DFT results

- ScInGa2O6 (R3): PBEsol lowest optical phonon at the zone centre (negative if imaginary) 148.6 cm⁻¹, mean electronic relative permittivity 4.656, long-wavelength refractive index (mean over directions) 2.158, birefringence (extraordinary less ordinary index) -0.044
- 2H-CuGaO₂ (P6₃/mmc), (112̄0) biaxial strain, ε = +1%: mBJ calculated smallest direct gap 2.618 eV [experiment: unstrained CuGaO2 (Pna21): band gap 1.47 eV (powder, diffuse reflectance absorption edge)]
- monoclinic C₂HfTa (P2/m), +3.6% strain along the [100] axis, no transverse cell relaxation: PBE calculated band gap 0.00 eV
- monoclinic ClF₄Ge₄N (Cm): HSE06@PBE calculated band gap 3.56 eV
- Li2Mn5Si4O14 (P1): r²SCAN largest spin moment on one atom 4.560 μB
- defect chalcopyrite CdGa₂S₄ (I4̄): PET-OMAD-S (machine-learned potential) volume 22.2 Å³/atom [experiment: volume 22.37 Å³/atom (diffraction)]
- B2 NiAl (Pm-3m), +2% uniaxial strain along [111]: r²SCAN density of states within about 0.2 eV of the Fermi level 0.399 states/eV per atom, mean Fermi velocity 7.561 10⁵ m/s, energy relative to the unstrained cell 4.332 meV/atom, uniaxial stress, positive in tension 5.925 GPa
- cubic antiperovskite AsCa₃N, with the lattice vectors of Ca₃NP: r²SCAN lowest optical phonon at the zone centre (negative if imaginary) 103.8 cm⁻¹
- BaPbTi2O6 (Imm2), -0.5% biaxial strain in the (001) plane: PET-MAD-S 1.6 (machine-learned potential) energy relative to the unstrained cell 0.626 meV/atom, mean in-plane stress, positive in tension -1.601 GPa
- trigonal B₂InN₂Sb (P3m1): r2SCAN+rVV10 volume 12.1 Å³/atom
- alpha-Mg₃Sb₂: PET-OMat-S (machine-learned potential) shear modulus (Hill average) 14.48 GPa, Young's modulus (Hill average) 38.99 GPa, elastic constant C11 68.42 GPa, elastic constant C12 38.18 GPa, elastic constant C13 25.01 GPa, elastic constant C33 67.41 GPa [experiment: shear modulus 15.7 GPa (resonant ultrasound spectroscopy), Young's modulus 41 GPa (approximate value)]
- 1T-Se₂Sn, at p = 3 GPa: HSE06 calculated band gap 0.94 eV [experiment: Se2Sn (CdI2 type (C6), P-3m1) at ambient pressure: band gap 1.0 eV (indirect)]
- trigonal AlCMoTi (P3̄m1), (0001) biaxial strain, ε = +1%: PET-OMat-S (machine-learned potential) energy relative to the unstrained cell 2.671 meV/atom, mean in-plane stress, positive in tension 3.143 GPa
- BiFeO3 (R3c), +2% biaxial strain in the (10-10) plane, other dimensions held: SevenNet-l3i5 (machine-learned potential) energy relative to the unstrained cell 6.374 meV/atom, mean in-plane stress, positive in tension 3.775 GPa
- orthorhombic Cd₂MgO₄Sn (Pmm2): revPBE calculated smallest direct gap 1.794 eV
- rhombohedral I₃P (R3̄), at p = 4 GPa: r2SCAN+D3(BJ) electron effective mass 0.41 m_e